First-principles data

Crystal & Space group & Case & observed & Theory & Remark & Result \\
\hline
CrGdO₃ & Cmcm & - & - & r²SCAN+U & - & largest atomic moment 6.84 μB; magnetisation 0.84 T; lead of parallel spins over the best other order -16 meV per magnetic atom \\
SnSiP2 & I-42d & - & - & hybrid DFT (HSE06) & - & volume 21.4 Å³/atom \\
TiZrF₆ & Fm3̄m & - & - & r²SCAN+U & - & spin polarisation of a current along its best direction 0.0 %; largest altermagnetic splitting 0.00 eV; mean altermagnetic splitting 0.000 eV \\
Co₉H & Immm & - & - & DFT (r2SCAN) & - & largest atomic moment 1.98 μB; magnetisation 1.92 T; size of the spin polarisation at Fermi level 66 %; lead of parallel spins over the best other order 232 meV per magnetic atom \\
NaLiSO4 & I-4 & - & - & G0W0 with spin-orbit coupling & - & calculated band gap 9.79 eV \\
SnPt₂La₂ & Cmcm & - & - & DFT (r2SCAN) & - & volume 26.1 Å³/atom \\
TaCsS₄ & Cmcm & - & - & r²SCAN+rVV10 & - & density 4.45 g/cm³; cohesive energy 4.60 eV/atom \\
BaGeOS₂ & Ama2 & - & - & r²SCAN+rVV10 & - & formation energy -1.77 eV/atom \\
FeVKAs₂ & I4̄m2 & - & - & DFT (r2SCAN) & - & formation energy -0.51 eV/atom \\
Al₂ZnS₄ & I4̄ & - & Al2ZnS4 (Fd-3m): volume = 17.88 Å³/atom (diffraction) & r²SCANh & - & volume 20.8 Å³/atom \\
Na4WFe2As4 & I-42m & - & - & r²SCAN+rVV10 & - & density 5.05 g/cm³; cohesive energy 3.57 eV/atom \\
Ni₂La₂O₅ & Imm2 & - & - & r²SCAN+U & - & formation energy -2.47 eV/atom \\
NaLaOs4P4 & C2/m & no spin & - & r²SCAN+rVV10 & - & calculated band gap 0.00 eV \\
Pt₂PdI₆ & P1̄ & ISPIN = 1 & - & r²SCAN+rVV10 & - & density 7.20 g/cm³; cohesive energy 2.99 eV/atom \\
rhombohedral VI3 & R-3 & - & formation enthalpy = -67 kcal/mol (BiI3 type, 298 K) & r²SCAN+rVV10 & - & formation energy -0.69 eV/atom \\
KTeO3 & Ima2 & - & - & DFT (r2SCAN) & - & net magnetic moment 0.00 μB/atom \\
NH₄Cl & F4̄3m & - & NH4Cl (solid, Pm-3m): formation enthalpy = -0.5431 eV/atom (298 K) & DFT (PBE) & - & formation energy -0.63 eV/atom \\
spinel CoFe2O4 & Fd-3m & u: 3.3, double counting: following, kelvin: 600 & - & PBEsol+DMFT at 600 K with U = 3.3 eV & - & magnetic ions' share of the states at the poorer edge of the gap by DMFT, taken as 0 if there is no gap or a wide band sets it 59 % \\
Tc₂LaRbO₆ & Pmma & - & - & DFT (r2SCAN) & - & volume 12.6 Å³/atom \\
RbAcS2 & R-3m & - & - & r²SCAN+rVV10 & - & formation energy -2.18 eV/atom \\
CoTbH₃ & Pm3̄m & - & - & DFT (PBE) & 4f moments left out & net magnetic moment 0.00 μB/atom \\
Pb2O(OH)I & C2/m & - & - & r²SCAN+rVV10 & - & density 6.38 g/cm³; energy above competing phases 116 meV/atom; cohesive energy 3.64 eV/atom \\
Co₃P & Cmcm & - & - & DFT (r2SCAN) & - & net magnetic moment 0.00 μB/atom \\
MnLaAsO₆ & P312 & - & - & DFT (r2SCAN) & - & net magnetic moment 0.00 μB/atom \\
GaZnSc₄ & P6̄m2 & - & - & DFT (r2SCAN) & - & formation energy -0.40 eV/atom \\
TiHfO₄ & P2/c & - & - & DFT (r2SCAN) & - & volume 12.7 Å³/atom \\
SnCsCl₃ & R3̄ & - & SnCsCl3 (monoclinic, P21/c): density = 3.46 g/cm³ (single crystal, X-ray density) & DFT (PBE) & - & density 2.74 g/cm³; energy above competing phases 18 meV/atom; cohesive energy 3.12 eV/atom \\
MnPbSi₂O₆ & C2 & - & - & r²SCAN+U & - & energy above competing phases 89 meV/atom \\
ZnFe₂Ti & Fm3̄m & - & - & DFT (r2SCAN) & - & largest atomic moment 2.75 μB; magnetisation 0.84 T; size of the spin polarisation at Fermi level 30 % \\
La4Ir3 & I-43d & - & - & DFT (PBE) & - & net magnetic moment 0.00 μB/atom \\
LaMnGe2 & I-4m2 & - & - & DFT (r2SCAN) & - & net magnetic moment 0.04 μB/atom \\
BaO₂ & P6₃/mmc & - & - & DFT (r2SCAN) & - & net magnetic moment 0.00 μB/atom \\